Computed values

* triclinic AgAl$_{3}$S$_{5}$ [P1, no. 1]: DFT-HSE06 calculated band gap 3.76 eV
* RbAlF4 [P-4]: DFT-PBE calculated band gap 6.79 eV
* YZrAu2 [Fm-3m]: DFT-PBE calculated band gap 0.00 eV
* monoclinic K$_{2}$HgBr$_{4}$ [P2$_{1}$, no. 4]: r2SCAN+rVV10 calculated band gap 2.78 eV
* Rb3Mn2F9 [Cm]: r2SCAN+U+rVV10 calculated band gap 1.59 eV
* KGaI4 [P21/c]: HSEsol calculated band gap 3.74 eV
* monoclinic MgZnMn$_{2}$O$_{4}$ [Pm, no. 6]: r2SCAN+U calculated band gap 1.31 eV
* LiBO2 [Pna21]: evGW0 calculated band gap 11.93 eV [observed: LiBO2 (P21/c): optical gap = 7.56 eV (vacuum-UV transmission cutoff)]
* CuMnO(SO4) [C2/m]: DFT-r2SCAN calculated band gap 0.14 eV
* monoclinic Th$_{2}$IBrCl$_{6}$ [C2, no. 5], start: HSE06: GW (G0W0@HSE06) calculated band gap 5.60 eV
* cubic Nb$_{4}$O$_{3}$ [Pm$\bar{3}$m, no. 221]: DFT-PBE calculated band gap 0.00 eV
* TmAgSn2Te4 [Cmmm]: DFT-r2SCAN (remark: 4f levels left out) calculated band gap 0.37 eV
* tetragonal SrHI [P4/nmm, no. 129]: DFT-HSE06 calculated band gap 4.31 eV
* La2LuAlO6 [C2/m]: DFT-r2SCAN calculated band gap 4.22 eV
* Heusler Co$_{2}$VSi: DFT-r2SCAN calculated band gap 0.00 eV
* triclinic Na$_{5}$Fe$_{3}$O$_{8}$ [P$\bar{1}$, no. 2]: r2SCAN+U calculated band gap 0.19 eV
* Th3C2S2 [R-3m]: r2SCAN+rVV10 calculated band gap 0.00 eV
* rhombohedral LiMgF$_{3}$ [R3c, no. 161]: PBE0 calculated band gap 10.79 eV
* monoclinic Sb$_{3}$O$_{4}$Cl [P2/c, no. 13]: DFT-r2SCAN calculated band gap 3.22 eV
* tetragonal Ta$_{2}$Ru [I4/mmm, no. 139]: DFT-r2SCAN calculated band gap 0.00 eV
* orthorhombic RbGaH$_{2}$ [Cmcm, no. 63]: GW (G0W0@r2SCAN) calculated band gap 2.07 eV
* K2Se3 [Cmc21]: DFT-HSE06 calculated band gap 1.51 eV
* tetragonal CsCuWSe$_{4}$ [P4/n, no. 85]: DFT-HSE06 calculated band gap 1.89 eV
* Bi2TeSe2 [P3m1]: DFT-HSE06 calculated band gap 1.00 eV [observed: Bi2TeSe2 (alloy, R-3m): band gap = 0.25 eV (ARPES at 10-80 K)]
* trigonal CsAl(SO$_{4}$)$_{2}$ [P$\bar{3}$, no. 147]: GW (G0W0@r2SCAN) calculated band gap 9.52 eV
* GdFe2Si2 [I4/mmm]: DFT-r2SCAN calculated band gap 0.00 eV
* orthorhombic Na$_{3}$AlP$_{2}$ [Ibam, no. 72]: DFT-HSE06 calculated band gap 2.19 eV
* hexagonal LuRe$_{2}$ [P6$_{3}$/mmc, no. 194]: DFT-r2SCAN calculated band gap 0.00 eV
* tetragonal CoSi$_{2}$ [I4$_{1}$/acd, no. 142]: DFT-r2SCAN calculated band gap 0.00 eV
* CsZn4P3 [P4/mmm]: DFT-HSE06 calculated band gap 0.90 eV
* monoclinic OsIr$_{2}$Al$_{2}$Si$_{4}$ [C2/m, no. 12], without spin polarization: DFT-r2SCAN calculated band gap 0.00 eV
* BiIr2AsS2 [P21]: DFT-HSE06 calculated band gap 1.65 eV